We ran HSE06@PBE on PbZrO3 (P4mm) (-1.5% biaxial strain in the (001) plane) and found that its calculated smallest valence-to-conduction band gap at the same k-point is 3.921 eV.
When cubic BaZrO3 (Pm-3m) is calculated with LAK, the electron effective mass is 0.54 m_e.
When InAlP2 (P3m1) (P3m1 order with 33% unlike pairs) is calculated with MS2, the calculated band gap E_g is 1.6 eV. When Al0.5In0.5P (alloy, F-43m) is measured, the smallest direct gap is 2.69 eV (film, 5 K).
When In2PdCuAg4 (Pmm2) is calculated with r2SCAN, the ΔE_f is -0.1 eV atom⁻¹.
We ran PBE on Ta3Bi3Te4Se2 (P3m1) and found that its average DOS within approximately ±0.4 eV of the Fermi level is 0.343 states/eV per atom.
We ran PBE+D3 on AlB2N3 (Amm2) (under 2 GPa) and found that its calculated band gap E_g is 2.1 eV.
When orthorhombic zinc germanium nitride (Pna21) (under biaxial strain of -2% in the (001) plane) is calculated with MACE-MPA-0 (machine-learned potential), the strain energy is 12.08 meV/atom and the average in-plane normal stress (+ tensile, − compressive) is -8.401 GPa.
When orthorhombic perovskite potassium niobium oxide (+1% [100] uniaxial strain) is calculated with LDA, the strain energy is 1.448 meV/atom and the uniaxial normal stress (compression negative) is 3.717 GPa.
When MnCoS (F-43m) (at 6 GPa) is calculated with PET-OMat-S (machine-learned potential), the cell volume per atom is 13 Å³ per atom.
We ran PBE on AlInO3 (R3c) and found that its ΔE_f is -2.2 eV atom⁻¹.
We ran PBE+U on NiBe3KF9 (P-6c2) and found that its ΔE_f is -3.3 eV atom⁻¹.
When SrBa3Si8 (R32) is calculated with PW91 (remark: doubtful: it includes the strain energy of another functional's geometry), the ΔE_f is -0.4 eV atom⁻¹.
When TaHgPb3P4 (P-43m) (under 8 GPa) is calculated with PBE, the calculated band gap E_g is 0.0 eV.
We ran r2SCAN on W3Mo5N8 (C2/m) (+2% uniaxial strain along [001]) and found that its average DOS within approximately ±0.4 eV of the Fermi level is 0.419 states/eV per atom, its strain energy is 5.427 meV/atom and its uniaxial normal stress (compression negative) is 8.582 GPa.
When SnIn6Au2 (P-3m1) (ordered P3m1 structure with 17% unlike-atom pairs) is calculated with PBE (remark: doubtful), the average DOS within approximately ±0.4 eV of the Fermi level is 0.330 states/eV per atom.
When MgMnSe2 (P-4m2) is calculated with TPSS, the largest local magnetic moment (spin contribution) is 4.243 μ_B.
We ran MACE-MPA-0 (machine-learned potential) on Ga3ScO6 (Cm) (-1.2% biaxial strain in the (001) plane) and found that its cell volume per atom is 11 Å³ per atom.
We ran GFN1-xTB (tight binding) on SnSi3 (P-4m2) and found that its cell volume per atom is 24 Å³ per atom.
When PbSi2 (P3m1) is calculated with PBEsol+SOC, the average DOS within approximately ±0.4 eV of the Fermi level is 0.195 states/eV per atom.
We ran PET-OMat-S (machine-learned potential) on Al7Co4Ir (Pmmm) (under biaxial strain of +1% in the (001) plane) and found that its strain energy is 3.174 meV/atom and its average in-plane normal stress (+ tensile, − compressive) is 3.337 GPa.
We ran PBEsol on Sn2Si3CGe4 (R3m) and found that its ΔE_f is 0.4 eV atom⁻¹.
We ran TASK on Ga4PAs3 (P3m1) (under 4.5 GPa) and found that its electron effective mass is 0.19 m_e. Experimentally, GaP0.25As0.75 (alloy, F-43m) has an electron mass of 0.15 m_e (5.7e+18 carriers per cm³, 300 K, n-type, reflectivity and Faraday rotation).
When Al3NiPt (P3m1) (-1.5% (11-20) biaxial strain, out-of-plane dimension fixed) is calculated with PET-OMat-S (machine-learned potential), the strain energy is 7.524 meV/atom and the average in-plane normal stress (+ tensile, − compressive) is -5.522 GPa.
We ran vdW-DF-cx on GeSiC2 (P-6m2) (+1% uniaxial strain along [0001]) and found that its electron effective mass is 0.40 m_e.
When rock-salt titanium monocarbide is calculated with LDA, the cell volume per atom is 10 Å³ per atom. In the lab, it shows a volume of 10.13 Å³/atom (diffraction).
When ReWSSe3 (P3m1) is calculated with PBEsol, the average DOS within approximately ±0.2 eV of the Fermi level is 0.449 states/eV per atom.
When MgCuO2 (P4/mmm) is calculated with PBE, the ρ_calc is 5.207 g/cc, the mean nearest-neighbor separation is 2.111 Å, the a-axis lattice constant is 3.009 Å, the c-axis length is 4.221 Å and the Mg-site bond length averaged over the 4 nearest neighbours is 2.119 Å.
We ran PW91 on TaSr2NaS6 (Fm-3m) (remark: doubtful: it includes the strain energy of another functional's geometry) and found that its ΔE_f is -1.3 eV atom⁻¹.
When Pd4FePt3 (I4/mmm) is calculated with PET-OMat-S (machine-learned potential), the ΔE_f is -0.1 eV atom⁻¹.
We ran PBE on double perovskite cesium silver indium bromide (Fm-3m) and found that its calculated smallest valence-to-conduction band gap at the same k-point is 0.219 eV. In experiments on Cs2AgInBr6 (Fm-3m), the optical gap is 2.36 eV (powder, diffuse reflectance).
We ran PBE on SnGe3 (P-4m2) (Pmm2 order) and found that its a-axis lattice constant is 4.229 Å, its c-axis length is 6.014 Å, its ρ_calc is 5.196 g/cc and its mean nearest-neighbor separation is 2.566 Å.
When a nanosheet of MoTaS4 (cell parameters taken from TaMoSe4) is calculated with PBEsol, the average DOS within approximately ±0.2 eV of the Fermi level is 0.391 states/eV per atom.